First-principles data

- tetragonal MnPtO4 (space group I41md): LDA (remark: not the ground state) near-Fermi-level density of states (DOS, window half-width ≈ 0.4 eV) 0.479 states/eV per atom, spin polarisation near the Fermi level 15.61 %, maximum local spin moment 2.312 Bohr magnetons
- HfZr3B4 (space group Cm): r²SCAN+SOC near-Fermi-level density of states (DOS, window half-width ≈ 0.4 eV) 0.582 states/eV per atom
- Ca3Sr3As4P2 (space group P-62m), on the lattice of Ba3Sr3As4P2: LDA (remark: doubtful) near-Fermi-level density of states (DOS, window half-width ≈ 0.4 eV) 0.169 states/eV per atom
- rhombohedral Mo3C2P (space group R32): LDA near-Fermi-level density of states (DOS, window half-width ≈ 0.4 eV) 0.291 states/eV per atom, mixing energy relative to MoP and MoC in the P-6m2 structure 214.6 meV per atom
- Zn3LaAl8 (space group P3m1), on the lattice of Mg3LaAl8: HSE06 near-Fermi-level density of states (DOS, window half-width ≈ 0.4 eV) 0.389 states/eV per atom
- MnNi (space group P4/mmm), on the lattice of MnCu: WC near-Fermi-level density of states (DOS, window half-width ≈ 0.4 eV) 1.161 states/eV per atom, maximum local spin moment 3.281 Bohr magnetons
- monoclinic Mg6IrRh2Cu3 (space group C2/m): BLYP near-Fermi-level density of states (DOS, window half-width ≈ 0.4 eV) 0.353 states/eV per atom
- orthorhombic iron pernitride (FeN2) (space group Pnnm): PBEsol near-Fermi-level density of states (DOS, window half-width ≈ 0.4 eV) 0.888 states/eV per atom, spin polarisation near the Fermi level -6.89 %, maximum local spin moment 0.051 Bohr magnetons
- orthorhombic HfGa3 (space group Fmmm): r²SCAN+SOC near-Fermi-level density of states (DOS, window half-width ≈ 0.4 eV) 0.259 states/eV per atom
- Ga2AlBi3 (space group Pmm2): MGGAC near-Fermi-level density of states (DOS, window half-width ≈ 0.4 eV) 0.047 states/eV per atom
- LaLuNi6Cu4 (space group P6/mmm): PBEsol near-Fermi-level density of states (DOS, window half-width ≈ 0.4 eV) 0.777 states/eV per atom, Voigt–Reuss–Hill shear modulus 67.22 GPa, Young's modulus E in the Hill approximation 175.6 GPa, C11 232.3 GPa, C12 111.9 GPa, C13 96.55 GPa
- Pd3Ag2Sn (space group P2/m): AM05 near-Fermi-level density of states (DOS, window half-width ≈ 0.4 eV) 0.308 states/eV per atom
- orthorhombic BaPtSbGe2 (space group Fmm2): HSE06 near-Fermi-level density of states (DOS, window half-width ≈ 0.4 eV) 0.223 states/eV per atom
- Y2MnV3Al4C2 (space group Fmmm): vdW-DF-cx (remark: not the ground state) near-Fermi-level density of states (DOS, window half-width ≈ 0.4 eV) 0.649 states/eV per atom, spin polarisation near the Fermi level -1.22 %, maximum local spin moment 1.802 Bohr magnetons
- In2BN2As (space group P3m1): MS-PBEl near-Fermi-level density of states (DOS, window half-width ≈ 0.4 eV) 0.129 states/eV per atom
- orthorhombic Co2Al2GaSi (space group Imma): GAM near-Fermi-level density of states (DOS, window half-width ≈ 0.4 eV) 0.508 states/eV per atom, maximum local spin moment 0.000 Bohr magnetons
- hexagonal Cd2TaAlB8 (space group P6/mmm), on the lattice of Mg2TaAlB8: HSE06 near-Fermi-level density of states (DOS, window half-width ≈ 0.4 eV) 0.142 states/eV per atom
- orthorhombic InAlB2SbP3 (space group Pmm2): PBEsol near-Fermi-level density of states (DOS, window half-width ≈ 0.4 eV) 0.220 states/eV per atom, maximum zone-centre vibrational frequency of the computational cell 659.8 1/cm, mixing energy relative to InAlB2P4 and InAlB2Sb4 in the Pmm2 structure 23.69 meV per atom
- CrMoAu10 (space group C2/m): HSE06 near-Fermi-level density of states (DOS, window half-width ≈ 0.4 eV) 0.314 states/eV per atom, spin polarisation near the Fermi level 7.27 %, maximum local spin moment 4.177 Bohr magnetons
- rock salt hafnium(IV) carbide: SCAN near-Fermi-level density of states (DOS, window half-width ≈ 0.4 eV) 0.125 states/eV per atom
- orthorhombic NbRu (space group Pmmn): PBEsol near-Fermi-level density of states (DOS, window half-width ≈ 0.4 eV) 1.208 states/eV per atom, isotropically averaged Drude plasma energy 6.234 eV, ρ0λ averaged over transport directions 5.776 10⁻¹⁶ Ω m²
- Hf2FeZn3 (space group R-3m): r2SCAN near-Fermi-level density of states (DOS, window half-width ≈ 0.4 eV) 0.661 states/eV per atom, maximum local spin moment 2.508 Bohr magnetons
- MnRu2Sb (space group R-3m): N12 near-Fermi-level density of states (DOS, window half-width ≈ 0.4 eV) 0.609 states/eV per atom, maximum local spin moment 3.381 Bohr magnetons; vs experimental value: MnRu2Sb (Fm-3m): ordered moment 4.4 μB (for Mn, neutron diffraction)
- ScPt2Pd (space group P4/mmm): WC near-Fermi-level density of states (DOS, window half-width ≈ 0.4 eV) 0.702 states/eV per atom